1. BaPbO3 (P63/mmc): PBE volume per atom 18.5 Å^3/atom [measured: BaPbO3 (C2/m): volume 15.47 Å³/atom (diffraction)]
2. Re3Ir (I4/mmm), -2% (001) biaxial strain: r2SCAN volume per atom 14.2 Å^3/atom
3. CuV2Se4 (Fd-3m): WC volume per atom 20.0 Å^3/atom
4. magnesium aluminate spinel (Fd-3m), -1.5% (001) biaxial strain: PBEsol volume per atom 9.4 Å^3/atom [measured: unstrained MgAl2O4 (Fd-3m): volume 9.45 Å³/atom (diffraction)]